DFT results

Compound  Space group  System  Functional  Remark  ω$_{max}$(Γ) [cm-1]  experiment
Ga3P2Sb  Imm2  -  PBEsol  without LO-TO splitting  362  Ga3P2Sb (alloy, F-43m): highest zone-centre phonon 335 cm⁻¹ (film, Raman scattering)
Al$_{2}$GaPt  Cmcm  -  PBEsol  without LO-TO splitting  373  -
CuBaO$_{2}$  Cmcm  -  PBEsol  without LO-TO splitting  568  -
Hf$_{4}$AlN$_{4}$  I4/m  pressure: 16 GPa  MACE-MPA-0 (machine-learned potential)  without LO-TO splitting  540  -
In$_{2}$MgBa  Fm$\bar{3}$m  -  SOGGA11  without LO-TO splitting  120  -
CuC4N2H4Cl2  C2/m  at 1.5 GPa  rVV10  without LO-TO splitting  3152  -
Mg5STe4  Imm2  -  r2SCAN  without LO-TO splitting  331  -
Al$_{2}$Ca$_{3}$O$_{6}$  I4/mmm  -  rigid-ion Morse (force field)  without LO-TO splitting  786  -
Mg2Zn3Se4Te  R3m  -  SevenNet-l3i5 (machine-learned potential)  without LO-TO splitting  297  -
AlNi$_{5}$  Cmmm  -3% uniaxial strain parallel to [001]  MACE-MPA-0 (machine-learned potential)  without LO-TO splitting  312  -
Ag3AsS2Te2  C2  -  r2SCAN  without LO-TO splitting  347  -
Pd$_{3}$NiRu$_{4}$P$_{4}$  P$\bar{4}$3m  -  HSE06  without LO-TO splitting  427  -
Rb2TeO2F4  I4/m  -2.4% uniaxial strain along [001], other dimensions held  PBEsol  without LO-TO splitting  809  -
ordered MoS$_{0.5}$SeTe$_{0.5}$  R3m  ε$_{biax}$ = +2.4% in the (0001) plane  rVV10  without LO-TO splitting  388  -
ordered Pt$_{4}$CuZn$_{0.5}$Hg$_{0.5}$  I4/mmm  -  r2SCAN  without LO-TO splitting  228  -
ZnAgNiSr  R3m  -  PBEsol  without LO-TO splitting  215  -